CrAu4 in No. 87, spins ferromagnetic | rSCAN | density of states N(E) averaged over approximately EF ± 0.4 eV: 0.387 states/eV per atom | spin polarisation near the Fermi level: 24.09 % | largest local magnetic moment (spin contribution): 3.915 μB; vs observed: CrAu4 (Au4X structure, I4/m): ordered moment = 3.2 μB (for Cr, literature magnetic measurement)
tetragonal PbTiO3 in P4mm | PBE+U | Hill shear modulus: 37.85 GPa | isotropic Young's modulus in the Voigt–Reuss–Hill (VRH) scheme: 93.85 GPa | elastic tensor component C11: 178.4 GPa | elastic tensor component C12: 81.43 GPa | elastic tensor component C13: 46.69 GPa; vs observed: Young's modulus = 81 GPa (298 K), C11 = 237 GPa (tetragonal), C12 = 90 GPa (tetragonal), C13 = 99 GPa (single crystal, Brillouin scattering)
GeSi7 in Pmm2, +4.5% shear strain between [100] and [010] | GFN1-xTB (tight binding) | total energy per atom referenced to zero strain: 4.643 meV per atom | shear stress: 1.484 GPa
Li2CdSiO4 in C2/m, +1.2% biaxial strain in the (001) plane | DFT-PBEsol | calculated minimum vertical band gap: 2.650 eV
BaMgS2O7 in No. 40 | HSE06@PBE | calculated minimum vertical band gap: 2.194 eV
PdPtS2 in No. 47, Pmmm order with 33% unlike pairs | HSEsol (remark: doubtful: it includes the strain energy of another functional's geometry) | energy difference ΔE with respect to the Pmm2 ordered configuration: -0.018 meV per atom
HfZr2S6 in No. 164, -3.6% biaxial strain in the (10-10) plane | PET-MAD-S 1.6 (machine-learned potential) | total energy per atom referenced to zero strain: 24.30 meV per atom | average in-plane normal stress (+ tensile, − compressive): -5.645 GPa
In3Al3As2Sb4 in No. 8, +1.5% uniaxial strain along [001] | DFT-PBE | total energy per atom referenced to zero strain: 1.418 meV per atom | applied uniaxial stress (σ > 0 for tension): 0.977 GPa
Li6ZnCl8 in No. 225 | MACE-MPA-0 (machine-learned potential) | cell volume per atom: 18.5 A^3/atom
ordered GeIn0.5Ga1.5S4 in No. 21 | DFT-PBE | cell volume per atom: 19.9 A^3/atom
In2AlAs3 in No. 20 | DFT-PBEsol | ΔEf: -0.28 eV atom⁻¹
MnRh2Ti in No. 225 | DFT-PBE | net spin moment: 1.20 μ_B/atom